First-principles data

Zr$_{3}$CoAu$_{5}$Al$_{3}$ (space group Imm2) / DFT-PBEsol / E$_{form}$ -0.58 eV atom⁻¹
ZrOsGa (space group P$\bar{6}$2m) / r²SCAN+SOC (remark: doubtful: it includes the strain energy of another functional's geometry) / E$_{form}$ -0.61 eV atom⁻¹
Nb$_{4}$InAlC$_{2}$ (space group P$\bar{6}$m2) / DFT-HSE06 (remark: doubtful: it includes the strain energy of another functional's geometry) / E$_{form}$ -0.62 eV atom⁻¹
PdAg (space group Pmmn) / DFT-PBEsol / E$_{form}$ -0.03 eV atom⁻¹
LaCuSe$_{2}$ (space group Pmma) / DFT-r2SCAN / E$_{form}$ -1.40 eV atom⁻¹
Zr$_{2}$AgAl (space group Pmmm) / DFT-r2SCAN / E$_{form}$ -0.25 eV atom⁻¹
Cs2BiF6 (space group P-3m1) / SevenNet-0 (machine-learned potential) / E$_{form}$ -2.49 eV atom⁻¹
NaAuH$_{2}$ (space group R$\bar{3}$m) / r²SCAN+D3(BJ) / E$_{form}$ -0.22 eV atom⁻¹
Al$_{6}$SbAs$_{5}$ (space group Cm) / DFT-PBEsol / E$_{form}$ -0.13 eV atom⁻¹
EuCo$_{2}$P$_{2}$ (space group I4/mmm) / DFT-r2SCAN (remark: doubtful: it relaxed to a cell whose proportions differ from the given one's by over 8%) / E$_{form}$ -0.94 eV atom⁻¹
Na$_{2}$CdI$_{4}$ (space group I$\bar{4}$2m) / DFT-HSE06 / E$_{form}$ -1.17 eV atom⁻¹
CaBi$_{2}$O$_{4}$ (space group C2/m) / SevenNet-0 (machine-learned potential) / E$_{form}$ -1.77 eV atom⁻¹
Be$_{2}$PdO$_{4}$ (space group Cmmm) / RPA@r²SCAN / E$_{form}$ -1.39 eV atom⁻¹
ScSbO4 (space group P2/c) / DFT (LDA) (remark: doubtful: it includes the strain energy of another functional's geometry) / E$_{form}$ -2.74 eV atom⁻¹
HfMn$_{3}$P$_{2}$ (space group I4mm) / DFT-r2SCAN / E$_{form}$ -0.74 eV atom⁻¹
Ti$_{4}$ZrRh (space group P4/mmm) / DFT-HSE06 / E$_{form}$ -0.33 eV atom⁻¹
NaAgPtF6 (space group P312) / rev-vdW-DF2 / E$_{form}$ -1.67 eV atom⁻¹
YCu$_{4}$Al (space group F$\bar{4}$3m) / DFT (LDA) / E$_{form}$ -0.30 eV atom⁻¹
Mg$_{2}$Rh (space group I4/mcm) / BEEF-vdW / E$_{form}$ -0.38 eV atom⁻¹
TlCuSe (space group P4/nmm) / DFT (LDA) / E$_{form}$ -0.18 eV atom⁻¹; vs experiment: formation enthalpy -81.37 kJ/mol, or -0.2811 eV/atom (298 K, EMF of cells with a Cu+ solid electrolyte)
BiSbNb$_{2}$O$_{8}$ (space group Cm) / optB86b-vdW (remark: doubtful: it includes the strain energy of another functional's geometry) / E$_{form}$ -2.18 eV atom⁻¹
WNi$_{3}$Pd (space group Cm) / SevenNet-0 (machine-learned potential) (remark: doubtful: it relaxed to a cell whose proportions differ from the given one's by over 8%) / E$_{form}$ -0.14 eV atom⁻¹
ZrNiCuSi$_{2}$ (space group I$\bar{4}$m2) / DFT-HSE06 / E$_{form}$ -0.72 eV atom⁻¹
Y3PdAg2 (space group P-3m1) / PET-OMAD-S (machine-learned potential) / E$_{form}$ -0.52 eV atom⁻¹